DFT results

Formula  Symmetry  System  Method  Remark  Result  measured
WMoGeSi3  No. 99  -2% biaxial strain in the (001) plane  r2SCAN  -  a-axis lattice constant 3.173 Å; unit-cell parameter c 7.974 Å; density 9.034 g/cm³; average distance from each atom to its closest neighbor 2.591 Å; shortest bond length from Si to its first coordination sphere 2.579 Å; first-shell Si bond distance (max.) 2.792 Å  -
Co2Ag2AlAs  P3m1  -  PBE  -  a-axis lattice constant 4.042 Å; unit-cell parameter c 6.516 Å; density 7.846 g/cm³; average distance from each atom to its closest neighbor 2.434 Å  -
K2Hg2BiSb  No. 187  -  PBEsol  -  a-axis lattice constant 4.880 Å; unit-cell parameter c 10.23 Å; density 6.378 g/cm³; average distance from each atom to its closest neighbor 3.131 Å; shortest bond length from Sb to its first coordination sphere 2.818 Å; first-shell Sb bond distance (max.) 2.818 Å  -
Al4Cr3Sn6  Ama2  -  PBE  -  a-axis lattice constant 8.752 Å; length of lattice vector b 14.32 Å; unit-cell parameter c 8.223 Å  -
GaAlAsSb  No. 12  -  PBEsol  -  a-axis lattice constant 5.816 Å; length of lattice vector b 5.456 Å; unit-cell parameter c 5.765 Å; density 5.995 g/cm³; average distance from each atom to its closest neighbor 2.728 Å; ∠(a, c) of the conventional cell 117.3 degrees  -
SiO2  No. 70  -  PBEsol  -  a-axis lattice constant 4.738 Å; length of lattice vector b 9.483 Å; unit-cell parameter c 14.80 Å; density 2.400 g/cm³; average distance from each atom to its closest neighbor 1.616 Å; shortest bond length from Si to its first coordination sphere 1.611 Å  SiO2 (hexagonal): density = 2650 kg/m³ (298 K)
Sr2TiMnO6  No. 123  +1.6% biaxial strain in the (001) plane  PBEsol  not the ground state  a-axis lattice constant 3.919 Å; unit-cell parameter c 7.583 Å; density 5.333 g/cm³; average distance from each atom to its closest neighbor 2.073 Å; shortest bond length from O to its first coordination sphere 1.854 Å; first-shell O bond distance (max.) 1.959 Å  -
ordered Sn0.125Ge0.625Si0.25  No. 160  +0.75% biaxial strain in the (0001) plane  PBE  -  a-axis lattice constant 4.124 Å; unit-cell parameter c 40.15 Å; density 4.534 g/cm³; average distance from each atom to its closest neighbor 2.490 Å; shortest bond length from Sn to its first coordination sphere 2.595 Å; first-shell Sn bond distance (max.) 2.622 Å  -
Cu6InAuS4  No. 148  -0.5% biaxial strain in the (10-10) plane  PBEsol  -  a-axis lattice constant 5.697 Å; unit-cell parameter c 20.22 Å  -
anti-CdCl2-type Cs2O  -  -  PBEsol  -  a-axis lattice constant 4.125 Å; unit-cell parameter c 20.65 Å; density 4.613 g/cm³; average distance from each atom to its closest neighbor 2.821 Å; shortest bond length from Cs to its first coordination sphere 2.821 Å; first-shell Cs bond distance (max.) 2.821 Å  a = 4.256, c = 18.99 Å (anti-CdCl2 type, single crystal, single-crystal X-ray diffraction), density = 4.68 g/cm³
MnFeB8  No. 10  -1% uniaxial strain along [001]  PBE  -  a-axis lattice constant 4.566 Å; length of lattice vector b 2.988 Å; unit-cell parameter c 5.254 Å; density 4.569 g/cm³; average distance from each atom to its closest neighbor 1.757 Å; shortest bond length from Fe to its first coordination sphere 1.988 Å  -
Li2Mn3TeO8  P63mc  -  PBE+U  -  a-axis lattice constant 6.058 Å; unit-cell parameter c 9.887 Å  -
PbWS2Te2  No. 156  -  rev-vdW-DF2  -  a-axis lattice constant 3.276 Å; unit-cell parameter c 15.56 Å; density 8.157 g/cm³; average distance from each atom to its closest neighbor 2.858 Å  -
Ga3Al3N5As  Cm  +2% biaxial strain in the (010) plane  PBE  -  a-axis lattice constant 12.57 Å; length of lattice vector b 3.244 Å; unit-cell parameter c 8.034 Å; density 4.581 g/cm³; average distance from each atom to its closest neighbor 1.997 Å; shortest bond length from Ga to its first coordination sphere 1.975 Å  -
TiGeSi  No. 15  -0.8% biaxial strain in the (001) plane  PBEsol  -  a-axis lattice constant 4.843 Å; length of lattice vector b 8.299 Å; unit-cell parameter c 4.951 Å; density 5.681 g/cm³; average distance from each atom to its closest neighbor 2.563 Å; shortest bond length from Si to its first coordination sphere 2.554 Å  -
YScAuGa  No. 215  -  PBEsol  -  a-axis lattice constant 6.896 Å; density 8.114 g/cm³; average distance from each atom to its closest neighbor 2.951 Å; shortest bond length from Y to its first coordination sphere 2.944 Å; first-shell Y bond distance (max.) 3.028 Å  -
ScTi3N4  Pm-3m  -  PBE  -  a-axis lattice constant 4.307 Å; density 5.083 g/cm³; average distance from each atom to its closest neighbor 2.153 Å; shortest bond length from N to its first coordination sphere 2.153 Å; first-shell N bond distance (max.) 2.153 Å  -
In6AlP3Sb4  R3m  at 1 GPa  PBEsol  -  a-axis lattice constant 4.350 Å; unit-cell parameter c 74.81 Å; density 5.265 g/cm³; average distance from each atom to its closest neighbor 2.612 Å; shortest bond length from P to its first coordination sphere 2.525 Å; first-shell P bond distance (max.) 2.614 Å  -
ordered In0.125Al0.875N  No. 123  +2% biaxial strain in the (001) plane  PBEsol  -  a-axis lattice constant 3.000 Å; unit-cell parameter c 16.32 Å; density 4.700 g/cm³; average distance from each atom to its closest neighbor 1.980 Å; shortest bond length from In to its first coordination sphere 2.121 Å; first-shell In bond distance (max.) 2.287 Å  -
Fe6CuSn4  R-3m  at 20 GPa  PBEsol  -  a-axis lattice constant 5.081 Å; unit-cell parameter c 19.65 Å; density 9.905 g/cm³; average distance from each atom to its closest neighbor 2.437 Å; shortest bond length from Fe to its first coordination sphere 2.402 Å; first-shell Fe bond distance (max.) 2.678 Å  -
TiVSiGe  No. 6  +0.8% biaxial strain in the (010) plane  PBEsol  -  a-axis lattice constant 2.823 Å; length of lattice vector b 3.635 Å; unit-cell parameter c 5.692 Å; density 5.821 g/cm³; average distance from each atom to its closest neighbor 2.506 Å; shortest bond length from Ge to its first coordination sphere 2.542 Å  -
In4Ga2P5As  No. 6  +1% biaxial strain in the (100) plane  PBE  -  a-axis lattice constant 5.789 Å; length of lattice vector b 4.165 Å; unit-cell parameter c 12.54 Å; density 4.549 g/cm³; average distance from each atom to its closest neighbor 2.491 Å; shortest bond length from In to its first coordination sphere 2.560 Å  -
ordered Sn0.125Ge0.125Si0.75  No. 6  -  PBEsol  -  a-axis lattice constant 6.849 Å; length of lattice vector b 3.959 Å; unit-cell parameter c 6.862 Å; density 3.406 g/cm³; average distance from each atom to its closest neighbor 2.383 Å; ∠(a, c) of the conventional cell 109.5 degrees  -
TiSiO4  I-4  -  PBE  -  a-axis lattice constant 5.621 Å; unit-cell parameter c 7.951 Å; density 1.850 g/cm³; average distance from each atom to its closest neighbor 1.662 Å; shortest bond length from Ti to its first coordination sphere 1.810 Å; first-shell Ti bond distance (max.) 1.810 Å  -
InAl5  No. 12  +1.5% uniaxial strain along [001]  PBE  -  a-axis lattice constant 5.101 Å; length of lattice vector b 8.971 Å; unit-cell parameter c 5.075 Å; density 3.755 g/cm³; average distance from each atom to its closest neighbor 2.897 Å; shortest bond length from Al to its first coordination sphere 2.865 Å  -
V5B2Si T2 phase  -  -2% uniaxial strain along [110]  r2SCAN  -  a-axis lattice constant 5.710 Å; unit-cell parameter c 10.75 Å; density 5.773 g/cm³; average distance from each atom to its closest neighbor 2.162 Å; shortest bond length from V to its first coordination sphere 2.215 Å; first-shell V bond distance (max.) 2.687 Å  unstrained V5B2Si (T2, I4/mcm): a = 5.81, c = 10.79 Å (X-ray powder diffraction)
Ti2InC  No. 194  -0.75% biaxial strain in the (11-20) plane  PBEsol  -  a-axis lattice constant 3.094 Å; unit-cell parameter c 13.93 Å; density 6.370 g/cm³; average distance from each atom to its closest neighbor 2.316 Å; shortest bond length from C to its first coordination sphere 2.096 Å; first-shell C bond distance (max.) 2.106 Å  unstrained Ti2InC (211 MAX phase, hexagonal, P63/mmc): a = 3.133, c = 14.1 Å (powder, 300 K, synchrotron XRD); unstrained Ti2InC (P63/mmc): density = 6.19 g/cm³ (X-ray diffraction)
KLiMn3O6  C2  at 4 GPa  PBEsol  -  a-axis lattice constant 5.310 Å; length of lattice vector b 8.364 Å; unit-cell parameter c 5.658 Å; density 4.204 g/cm³; average distance from each atom to its closest neighbor 1.949 Å; shortest bond length from O to its first coordination sphere 1.857 Å  -
ordered Mg0.5Zn0.5O  No. 166  +1% uniaxial strain along [0001]  PBEsol  -  a-axis lattice constant 2.995 Å; unit-cell parameter c 29.64 Å; density 5.264 g/cm³; average distance from each atom to its closest neighbor 2.117 Å; shortest bond length from Mg to its first coordination sphere 2.101 Å; first-shell Mg bond distance (max.) 2.118 Å  -
Hf2TaNi2Si3  No. 8  -  PBEsol  -  a-axis lattice constant 9.584 Å; length of lattice vector b 3.779 Å; unit-cell parameter c 12.72 Å; density 10.66 g/cm³; average distance from each atom to its closest neighbor 2.406 Å; ∠(a, c) of the conventional cell 90.36 degrees  -
Pb3ZrTi2O9  No. 25  -  LDA  -  a-axis lattice constant 3.938 Å; length of lattice vector b 11.72 Å; unit-cell parameter c 4.189 Å; density 8.184 g/cm³; average distance from each atom to its closest neighbor 2.012 Å; shortest bond length from Ti to its first coordination sphere 1.769 Å  -
NbMoS3Se  No. 156  at 6 GPa  PBE+D3(BJ)  -  a-axis lattice constant 3.197 Å; unit-cell parameter c 11.52 Å; density 5.931 g/cm³; average distance from each atom to its closest neighbor 2.430 Å; shortest bond length from Mo to its first coordination sphere 2.386 Å; first-shell Mo bond distance (max.) 2.511 Å  -